Calculated properties

DFT (PBE) gives an isolated sheet of rhombohedral BiSbSe3 [R3m] (1 layer thick) a theoretical minimum direct energy gap of 1.072 eV. r2SCAN+D3(BJ) gives a phosphorus substitutional on sulfur (P_S) in hexagonal MoSSe [P-6m2] (x_P = 12.5%) an a of 3.247 Å, a unit cell dimension c of 12.45 Å and a relative variation of the volume per atom of -0.970 %. CHGNet 0.3.0 (machine-learned potential) predicts that the (001) facet of tetragonal TaSi2 (tantalum disilicide) [I4/mmm] (16.3-Å-thick slab) has a surface formation energy of 0.66 J/m2. DFT (PBE) gives neutral selenium on the tungsten site (Se_W) (site 1 of 2) in orthorhombic TaW2MoSe8 [Pmm2] (24-atom host supercell) an electronic DOS in a window of about ±0.4 eV centered on the Fermi energy of 0.256 states/eV per atom. DFT (PBEsol) predicts that monoclinic Ge2Bi2S5 [Cm] has a ΔEf of -0.31 eV/atom. DFT-LDA predicts that a neutral sulfur vacancy (V_S) (site 4 of 7) in monoclinic ordered MoSe0.25S1.75 [Cm] (pure-element reservoirs, 24-atom supercell) (remark: doubtful: it includes the strain energy of another functional's geometry) has a ΔEf of 3.76 eV. DFT (r2SCAN) predicts that a neutral selenium vacancy (V_Se) (site 3 of 3) in monoclinic Cu2GeSe3 (copper germanium selenide) [Cc] (36-atom host supercell) has an average outward movement of the atoms coordinating the defect site of 0.296 Å and a maximum change in position of a host atom of 0.543 Å. rev-vdW-DF2 predicts that a cadmium substitutional on antimony (Cd_Sb) (next to 6 Se) in rhombohedral GeSb2Se2Te2 [R3m] (site fraction 1/8) (remark: doubtful: it includes the strain energy of another functional's geometry) has an energy of substitution of -0.47 eV. SevenNet-0 (machine-learned potential) predicts that the (100) facet of monoclinic ZnSnO3 (zinc metastannate) [C2/m] (18.9-Å-thick slab) has a surface formation energy of 0.56 J/m2. DFT (PBEsol) gives monoclinic Ru2SnSeS2 [Pc] a wavenumber of the lowest-lying optical phonon at the Brillouin zone centre (negative if imaginary) of 100.2 1/cm. DFT-LDA predicts that tetragonal CsTl3Sn2Cl12 [P-4m2] has a me* of 0.47 m0. DFT (PBE) gives a titanium substitutional on indium (Ti_In) (site 3 of 3) in tetragonal ordered InAs0.2Sb0.8 [I-4m2] (x_Ti = 20%) an a of 4.604 Å, a unit cell dimension c of 32.31 Å, an average bond length at the dopant site (4 nearest neighbors) of 2.734 Å and a relative variation of the volume per atom of -2.469 %. Measurements on Si0.2Ge0.8 (hexagonal (lonsdaleite, 2H) random alloy, P63/mmc) find a band gap of 0.57 eV (nanostructure, 4 K, photoluminescence). HSE06@PBE predicts that the (100) surface of Ge4Si [C2/m] (17.4 Å film, hydrogen-capped) has a theoretical minimum direct energy gap of 1.419 eV. DFT-LDA gives rhombohedral AsSbSe2Te [R3m] a theoretical minimum direct energy gap of 0.239 eV. PW91 gives TaTiSi2 [Pmmm] an average volume per atom of 15.4 A^3/atom. rev-vdW-DF2 gives a neutral lithium vacancy (V_Li) (site 2 of 2) in monoclinic Li3AlGa2S3Se3 [Cm] (pure-element reservoirs, 36-atom supercell) (remark: doubtful: it includes the strain energy of another functional's geometry) a ΔEf of 2.58 eV. DFT (PBEsol) gives orthorhombic TaVN2(100) [Imm2] (5.8-Å-thick slab) a theoretical energy gap of 0.00 eV. Experimentally, bulk AlSb (zincblende, F-43m) has a band gap of 1.6 eV (0 K). HSE06@PBE predicts that cubic aluminum antimonide(110) (10.9-Å-thick slab) has a theoretical energy gap of 1.15 eV. HSE06@PBE predicts that the (001) facet of monoclinic LuNbO4 (lutetium niobate) [P2/c] (10.4-Å-thick slab) has an electron affinity χ of 3.08 eV. DFT (PBE) predicts that the (11-20) surface of Al2O3 [R-3] (9.7 Å film) has a mean distance to the closest neighbouring atom of 1.821 Å, a film thickness (nucleus to nucleus) of 9.177 Å and a min. internuclear distance of 1.712 Å. DFT (PBEsol) predicts that a silicon substitutional on gallium (Si_Ga) in trigonal InGaAlAs3 [P3m1] (site fraction 1/4) (remark: doubtful) has a net magnetic moment of the simulation cell (spin only) of 0.333 μ_B and a maximum site-projected spin moment of 0.036 μ_B. MS2 predicts that In substituting for Ge in GeFe2O4 [I41/amd] (1 in 4) has an electronic DOS in a window of about ±0.4 eV centered on the Fermi energy of 0.276 states/eV per atom, a spin polarization near the Fermi level of -97.74 %, a net magnetic moment of the simulation cell (spin only) of 33.02 μ_B and a maximum site-projected spin moment of 3.698 μ_B. SevenNet-l3i5 (machine-learned potential) predicts that tetragonal Fe2Pt8CoNi5 [I-42m] has an average volume per atom of 13.3 A^3/atom. Measurements on bulk Sc2O3 (cubic, Ia-3) find a band gap of 6.0 eV. hybrid DFT (HSE06) predicts that the (0001) facet of trigonal Sc2O3 (scandium oxide) [P-3m1] (22.2-Å-thick slab) has a theoretical energy gap of 5.37 eV.